{"formula": "rhombohedral gold indium selenide AuInSe2", "sg": "R-3m, no. 166", "xc": "PBEsol", "ΔE_f [eV/atom]": -0.25}
{"formula": "cubic nickel", "sg": "Fm-3m, no. 225", "xc": "PBEsol", "mean atomic volume [Å³ per atom]": 10.4, "measured": "volume = 10.94 Å³/atom (293 K, diffraction)"}